Computed values

crystal	symmetry	system	method	cell volume per atom [Å3/atom]	observed
V4Nb2N3	#5	-	LDA	11.1	-
Cs3OI	Pm-3m	-	WC	39.2	-
ZnTaMg	#129	-	r²SCAN+SOC	17.4	-
PtK2S2	#36	pressurized to 4 GPa	AM05	22.6	PtK2S2 (Immm) at ambient pressure: volume 23.82 Å³/atom (diffraction)
Y2AsN	#123	-	GGA-PBEsol	19.4	-
ZnSnP2	P-4m2	+1% biaxial strain in the (001) plane	r²SCAN	22.8	-
cubic NbBaO3	-	-	OFR2	13.6	volume 13.18 Å³/atom (diffraction)
TaTiSi4	Cm	-	GGA-PBEsol	15.4	-
half-Heusler NbIrGe	F-43m	-	PET-OMAD-S (machine-learned potential)	17.7	NbIrGe (Pnma): volume 15.52 Å³/atom (diffraction)
PbZnAg2Se4	#82	-	PBEsol+D3(BJ)	25.5	-
BaNiO3	P63mc	-1.5% uniaxial strain along [11-20]	PET-OMat-S (machine-learned potential)	13.5	unstrained BaNiO3 (P63mc): volume 13.20 Å³/atom (diffraction)
Al3ZnBa	#119	-	r²SCAN	23.1	-
fluorite ceric oxide	-	-	r²SCAN	13.4	volume 13.20 Å³/atom (diffraction)
AlCuTi	#71	-	r²SCAN	14.5	-
SnNiGe	#216	-	optPBE-vdW	18.7	-
AlGa3P3N	#160	-	r²SCAN	17.7	-